First-principles data

orthorhombic ordered ZrSi0.5Ge0.5 (Pmn21, #31), (100)-oriented surface, slab thickness = 7.6 Å by PBE (remark: doubtful: it includes the strain energy of another functional's geometry) -> surface energy 1.63 J m-2
α-Zr (P63/mmc) by PBE -> density of states N(E) averaged over approximately E_F ± 0.2 eV 1.019 states/eV per atom, average Fermi velocity 3.305 10⁵ m/s
trigonal GeSiSn (P3m1, #156), Sb-for-Sn substitution (next to 4 Si), site fraction 1/8 by WC -> density of states N(E) averaged over approximately E_F ± 0.4 eV 0.210 states/eV per atom
Sn3Se5S (R3) by PBE+D3(BJ) -> theoretical smallest direct gap 0.799 eV [measured: Sn3Se5S (alloy, P-3m1): optical gap 1.41 eV (300 K, piezoreflectance)]
hexagonal HfSeTe (P-6m2, #187), at a (0001) biaxial strain of -0.5% by r²SCAN -> density of states N(E) averaged over approximately E_F ± 0.4 eV 0.286 states/eV per atom
diamond cubic Si (Fd-3m), (001) surface, 8.2 Å film, hydrogen-capped by LDA -> E_vac − E_CBM 3.77 eV
rhombohedral ordered CdIn1.5Ga0.5O4 (R-3m, #166), neutral Ga-on-In antisite, 28-site supercell by PBEsol -> average outward movement of the atoms coordinating the defect site -0.130 angstrom, maximum displacement of a host atom from its unrelaxed position 0.138 angstrom
monoclinic ordered In0.4Ga0.6As (C2, #5), (100)-oriented surface, slab thickness = 9.2 Å by PBEsol -> average nearest-neighbor distance 2.544 angstrom, extent of the slab's atomic coordinates along the surface normal 7.771 angstrom, minimum distance between any two atoms 2.443 angstrom